Simulation summary

Q: What does PBEsol give for FeTaP (Pnma, #62)?
A: The calculated energy band gap is 0.00 eV.

Task: estimate the LDA result for SnSSe (P21/m, #11).
Answer: calculated energy band gap 0.64 eV
Experimentally, SnSSe (alloy, P-3m1) has a band gap of 1.59 eV (nanostructure, diffuse reflectance).

Task: estimate the HSE06@PBE result for the (110) surface of chalcopyrite SnCdP2 (I-42d, #122) (4.2 Å thick layer).
Answer: calculated energy band gap 2.03 eV
In the lab, bulk SnCdP2 (I-42d) shows a band gap of 1.17 eV.

Q: What does PBEsol give for the (100) surface of ordered Sr0.5Ca0.5TiO3 (I-42m, #121) (8.1 Å thick layer)?
A: The calculated energy band gap is 2.45 eV.